First-principles data

Q: What does GGA-PBEsol give for Mg2ScTa in Pmm2 (+1.6% biaxial strain in the (001) plane)?
A: The near-Fermi-level density of states (DOS, window half-width ≈ 0.2 eV) is 0.918 states/eV per atom, the E_strain is 2.872 meV/atom and the mean in-plane stress (negative in compression) is 1.759 GPa.

Q: What does SevenNet-l3i5 (machine-learned potential) give for CoCdO3 in #148?
A: The ΔE relative to C2/c is -20.85 meV/atom.

Task: estimate the GGA-PBE result for KMgScN2 in #115 (under 3 GPa).
Answer: volume 18.4 Å^3/atom

Q: What does MACE-MPA-0 (machine-learned potential) give for Pb2ScNbO6 in #38?
A: The volume is 14.5 Å^3/atom.

Task: estimate the GGA-PBEsol result for Sn3Ge3N8 in Imm2.
Answer: volume 11.6 Å^3/atom

Task: estimate the GFN1-xTB (tight binding) result for Cu4OCl2 in #139 (under 6 GPa) (remark: doubtful: it relaxed to a cell whose proportions differ from the given one's by over 8%).
Answer: volume 14.4 Å^3/atom

In experiments on PtSn (P63/mmc), the volume is 19.78 Å³/atom (diffraction).
Task: estimate the GGA-PBEsol result for niggliite (PtSn).
Answer: volume 20.0 Å^3/atom

Task: estimate the GGA-PBEsol result for C15 ZrV2 in Fd-3m.
Answer: ΔHf 0.04 eV atom⁻¹

Q: What does GGA-PBE give for Sc3V3Tl2C2 in #115?
A: The magnetic moment is 0.30 μ_B/atom.

Task: estimate the RPBE result for Li6ZnO4 in #137 ((001) in-plane biaxial strain of +1.5%).
Answer: lowest zone-centre optic mode frequency (negative when imaginary) 129.3 cm⁻¹

Q: What does GGA-PBE give for SrZrGaSb in #38 (+2% strain along [100], no Poisson relaxation)?
A: The mean distance to the closest neighbouring atom is 2.942 angstrom, the minimum first-shell coordination distance d_min of Zr is 2.949 angstrom and the maximum distance from Zr to its first-shell neighbors is 2.972 angstrom.

Q: What does GGA-PBEsol give for Co4B3 in #15 (under uniaxial strain of -1.5% in the [010] direction)?
A: The maximum distance from B to its first-shell neighbors is 2.325 angstrom and the average lateral strain is 0.494 %.

Task: estimate the r2SCAN meta-GGA result for In6P5As in #21 ((001) in-plane biaxial strain of -1.6%).
Answer: E_strain 3.908 meV/atom and mean in-plane stress (negative in compression) -1.522 GPa

Task: estimate the GGA-PBE result for Cd3Pr in #166 ((0001) in-plane biaxial strain of +1%) (remark: doubtful).
Answer: near-Fermi-level density of states (DOS, window half-width ≈ 0.4 eV) 1.367 states/eV per atom

Task: estimate the GGA-PBEsol result for Zn2GeSiN4 in #4 ((001) in-plane biaxial strain of -3%) (remark: doubtful).
Answer: hole eff. mass (directional harmonic avg.) 0.769 mₑ

Q: What does rSCAN give for CaMnN2 in #194 (spin-polarized, FM)?
A: The magnetic moment is 0.75 μ_B/atom.

Task: estimate the r2SCAN meta-GGA result for Sr2Sn2O5Te in #97 (under 2 GPa).
Answer: a-axis length 5.857 angstrom, length of lattice vector c 9.532 angstrom, calculated density 6.300 g/cc and mean distance to the closest neighbouring atom 2.329 angstrom

Q: What does rev-vdW-DF2 give for InGa3Se3S in #156 (under 3 GPa)?
A: The hole eff. mass (directional harmonic avg.) is 0.153 mₑ.

Task: estimate the GGA-PBEsol result for SrAlSn in P63/mmc (on the lattice of SrGaSn).
Answer: near-Fermi-level density of states (DOS, window half-width ≈ 0.4 eV) 0.222 states/eV per atom

Q: What does PET-OMat-S (machine-learned potential) give for GaAlNAs in #8 (Cm ordering, 50% unlike pairs)?
A: The volume is 16.5 Å^3/atom.

Task: estimate the DFT-LDA result for a sheet of In3Ga5Se8 (biaxial in-plane strain ε = -2%) (remark: doubtful).
Answer: ionization energy 6.00 eV

Q: What does r2SCAN meta-GGA give for CuAl5 in #59 (under 1.5 GPa)?
A: The near-Fermi-level density of states (DOS, window half-width ≈ 0.4 eV) is 0.365 states/eV per atom.

Task: estimate the GGA-PBEsol result for In2GeSiO7 in #8 (under uniaxial strain of +2% in the [010] direction).
Answer: maximum distance from Si to its first-shell neighbors 1.660 angstrom and average lateral strain -0.711 %

Task: estimate the PBE+D3(BJ) result for Sb3InS3Se3 in R3m.
Answer: calculated energy band gap 0.19 eV

Task: estimate the r2SCAN meta-GGA result for BaAl2HfO6 in P4/mmm (at 1.5 GPa).
Answer: a-axis length 3.727 angstrom, calculated density 7.507 g/cc, mean distance to the closest neighbouring atom 1.986 angstrom and mean bond length between the Hf site and its 12 nearest neighbours 2.500 angstrom

Q: What does revPBE give for CuTaCo2 in #123?
A: The near-Fermi-level density of states (DOS, window half-width ≈ 0.2 eV) is 0.622 states/eV per atom, the Fermi-surface average of vF is 1.884 10⁵ m/s, the spin polarization P close to the Fermi level is -16.20 % and the largest single-site spin moment (m_max) is 0.141 μB.

Q: What does MACE-MPA-0 (machine-learned potential) give for Mo2Ni in #225?
A: The ΔHf is 0.67 eV atom⁻¹.

Task: estimate the GGA-PBEsol result for ZrTaV2Si4 in #47.
Answer: calculated density 6.899 g/cc, mean distance to the closest neighbouring atom 2.537 angstrom, a-axis length 3.476 angstrom, lattice parameter b 4.468 angstrom, length of lattice vector c 7.537 angstrom and mean bond length between the Zr site and its 12 nearest neighbours 2.795 angstrom

Task: estimate the GGA-PBE result for GeSi5 in #156.
Answer: a-axis length 3.898 angstrom, length of lattice vector c 9.546 angstrom, calculated density 2.817 g/cc and mean distance to the closest neighbouring atom 2.375 angstrom

Q: What does GGA-PBE give for Ta7NbC8 in #12 ((001) in-plane biaxial strain of +1%)?
A: The near-Fermi-level density of states (DOS, window half-width ≈ 0.4 eV) is 0.329 states/eV per atom, the E_strain is 4.362 meV/atom and the mean in-plane stress (negative in compression) is 6.189 GPa.

Q: What does PET-OMAD-S+D3(BJ) (machine-learned potential) give for La3ScO6 in #146?
A: The volume is 16.9 Å^3/atom.

Task: estimate the GGA-PBEsol result for VAsBr in #65 (under 4 GPa).
Answer: a-axis length 8.481 angstrom, lattice parameter b 8.759 angstrom, length of lattice vector c 3.175 angstrom, calculated density 5.795 g/cc, mean distance to the closest neighbouring atom 2.413 angstrom and minimum first-shell coordination distance d_min of Br 2.435 angstrom